Simulation summary

[LDA] O4 Ru1 V1 (Cmmm), lattice parameters set to NbRuO₄ values: net magnetic moment = 0.06 μB/atom
[rev-vdW-DF2] VMoSe3Te (P3m1): net magnetic moment = 0.14 μB/atom
[r²SCAN] Co1 O6 Rb4 V1 (Amm2): net magnetic moment = 0.00 μB/atom
[HSE06] rhombohedral bismuth iron oxide, +1.5% (0001) biaxial strain: net magnetic moment = 0.00 μB/atom; vs observed: BiFeO3 (perovskite): saturation moment per atom 0.01 μB (in a saturating field, 5 K, weak ferromagnetism of canted antiferromagnet, epitaxial film, SQUID magnetometry)
[PBE] Co1 Fe1 Ni2 (P4mm), uniaxial [001] strain of +2%: net magnetic moment = 1.38 μB/atom
[PBE] Ba1 Hf1 O6 Ti2 (R32), under 6 GPa pressure: net magnetic moment = 0.13 μB/atom
[HSE06] MgFe2O4 (I41/amd), -0.8% uniaxial strain along [100]: net magnetic moment = 0.00 μB/atom; vs observed: unstrained MgFe2O4 (alloy, Fd-3m): saturation moment per atom 0.1668 μB (10 K, magnetometry to 90 kOe)
[r²SCAN] Co1 O6 Ru1 Sb2 (P4mm): net magnetic moment = 0.36 μB/atom
[PBE] CrP (Fm-3m): net magnetic moment = 1.38 μB/atom
[r²SCAN] Al2 Fe1 Ru1 (P4/mmm), under 4 GPa pressure (remark: doubtful): net magnetic moment = 0.46 μB/atom
[WC] Co9 Fe1 (P6̄m2), under 1.5 GPa pressure: net magnetic moment = 1.62 μB/atom
[PBE] austenitic Ni₂MnGa, +4.5% (111) biaxial strain: net magnetic moment = 1.07 μB/atom; vs observed: unstrained Ni2MnGa (L21, Fm-3m): saturation moment per atom 1.04 μB (spontaneous magnetisation at 4.2 or 5 K)
[r²SCAN] CoPt3Ni2Si3 (P3m1): net magnetic moment = 0.23 μB/atom
[SCAN] O6 Ru1 Sr2 Zr1 (P4/mmm), under 2 GPa pressure: net magnetic moment = 0.00 μB/atom
[PBE] vanadium(IV) selenide (VSe₂), two-dimensional crystal, lattice parameters set to NbSe₂ values: net magnetic moment = 0.33 μB/atom
[PBEsol] Mg1 Ni1 O6 Ti2 (R3), +2% (0001) biaxial strain: net magnetic moment = 0.20 μB/atom
[PBEsol] La2Mn2O3Se2 (I4/mmm): net magnetic moment = 0.00 μB/atom
[PBEsol] ilmenite-type manganese metastannate (R3̄), uniaxial [11̄00] strain of +1.5%: net magnetic moment = 0.00 μB/atom
[LDA] Al1 C1 Mn3 (Pm3̄m): net magnetic moment = 1.30 μB/atom; vs observed: saturation moment per atom 0.726 μB (powder, 77 K, Faraday balance)
[PBE] Co5 Ni1 Pd2 (P3m1), +1.5% (0001) biaxial strain: net magnetic moment = 1.18 μB/atom
[PBE] CaCu5-type LaNi5 (P6/mmm): net magnetic moment = 0.23 μB/atom
[LDA] Pt1 Re1 Se4 (P3m1): net magnetic moment = 0.15 μB/atom
[LDA (VWN)] Gd1 In2 Lu1 (Fm3̄m): net magnetic moment = 1.78 μB/atom
[PBE] Cr1 P1 Pb1 (P2₁/c): net magnetic moment = 0.72 μB/atom